First-principles data

Li2In2GeS6 [Cc, No. 9] / r2SCAN+D4 / a-axis lattice constant: 12.229 angstrom / b-axis length: 7.093 angstrom / cell parameter along the c axis: 12.183 angstrom / crystallographic angle β: 110.23 deg [lab value: a = 12.165, b = 7.084, c = 12.131 Å (single crystal, 296 K, single-crystal diffraction, on the paper's own axes)]
rutile TiO2 [P42/mnm] / PBE / bulk modulus: 208 GPa [lab value: bulk modulus 215 GPa (rutile)]